crystal; space group; case; theory; remark; result; experiment
vacancy-ordered double perovskite Cs2TeBr6; -; point defect I_Br, 1 of 24 replaced; hybrid DFT (HSE06); -; "calculated widest gap near the Fermi level 2.669 eV; calculated gap between filled and empty levels 2.669 eV"; undoped Cs2TeBr6 (Fm-3m): optical gap 2.2 eV (optical)
SrRh2Sn2; I4/mmm; (100) surface, 8.8 Å film; hybrid DFT (HSE06); doubtful: it includes the strain energy of another functional's geometry; surface energy 1.13 J/m²; -
Mg2Pd4Sn3; C2/m; (001) surface, 9.1 Å film; SCAN+rVV10; -; work function 4.84 eV; -
CrB; Cmcm; (100) surface, 4.3 Å film; DFT (r2SCAN); -; density of states within about 0.2 eV of the Fermi level 0.882 states/eV per atom; -
Y-Co-Sn compound Y6CoSn2; #157; point defect Cd_Sn, 1 of 6 replaced; DFT-PBEsol; -; density of states within about 0.4 eV of the Fermi level 1.147 states/eV per atom; -
Ta-W compound TaW4; #87; (100) face, t_film = 7.1 Å; r2SCAN+SOC; -; calculated band gap 0.00 eV; -
double perovskite Ca2ScOsO6; -; (010) face, t_film = 11.2 Å; HISS; not the ground state; electron affinity 3.55 eV; -
Mg2GeO4; #148; -; DFT (LDA); -; "calculated widest gap near the Fermi level 3.366 eV; calculated gap between filled and empty levels 3.366 eV"; Mg2GeO4 (spinel, Fd-3m): optical gap 5.1 eV (film, spectroscopic ellipsometry)
Pd-In compound PdIn2; #140; -; DFT (r2SCAN); -; "lattice constant a 6.566 Å; lattice constant c 5.713 Å"; -
SnGe2SiSeS7; #1; -; DFT-PBEsol; -; bulk modulus 20 GPa; -
Sr2CaMgCu4P4; #12; -; PET-OMAD-S (machine-learned potential); -; bulk modulus 75 GPa; -
Y2Rh3PdIn2; P3m1; neutral Pd interstitial, 32-atom cell; DFT (r2SCAN); -; density of states within about 0.4 eV of the Fermi level 0.536 states/eV per atom; -
La2CoSi (lanthanum cobalt silicide); #160; (11-20) face, t_film = 4.0 Å; hybrid DFT (HSE06); doubtful: it includes the strain energy of another functional's geometry; surface energy 0.91 J/m²; -
ZrMo2B4 (zirconium molybdenum boride); #71; (100) face, t_film = 7.8 Å; DFT-PBEsol; -; surface energy 3.40 J/m²; -
BeGeN2; -; (110) slab, thickness t ≈ 7 Å (ordered-cell indices); HISS+SOC; -; electron affinity 3.42 eV; -
TaGeTe4; -; point defect Bi_Ge in a sheet, 1 of 6 replaced; HISS; doubtful: the cells may differ in a second way, such as a distortion that only some of them made, so their differences needn't come from the stated change; work function 4.75 eV; -
Cu3N; Pm-3m; Sn substituting for Cu, 1 in 24; hybrid DFT (HSE06); -; "calculated widest gap near the Fermi level 0.348 eV; calculated gap between filled and empty levels 0.000 eV"; undoped Cu3N (Pm-3m): band gap 1.75 eV
Li-Pt-Al compound Li2PtAl; #216; (110) face, t_film = 12.7 Å; r2SCAN+SOC; -; surface energy 1.14 J/m²; -
In2GaAl2N5; I-4m2; -; DD-r2SCANH; -; "calculated widest gap near the Fermi level 2.481 eV; calculated gap between filled and empty levels 2.481 eV"; -
α-Si3N4; P31c; -; DFT (r2SCAN); -; "lattice constant a 7.752 Å; lattice constant c 5.619 Å"; a = 7.748, c = 5.617 Å (α, polycrystal, X-ray diffraction)
Ga3Al5P4As4; #160; -; DFT-PBEsol; -; "calculated widest gap near the Fermi level 0.965 eV; calculated gap between filled and empty levels 0.965 eV"; -
Sr-Pd-Sn compound Sr3Pd2Sn3; #12; -; DFT (r2SCAN); without LO-TO splitting; highest zone-center phonon frequency 199 cm⁻¹; -
Zn3Ta2O8; C2/c; B substituting for Zn (site 2 of 2), 1 in 6; hybrid DFT (HSE06); -; substitution energy 1.22 eV; -
Hf2PdH2 (hafnium palladium hydride); #139; (101) face, t_film = 12.2 Å; DFT-PBEsol; -; surface energy 2.08 J/m²; -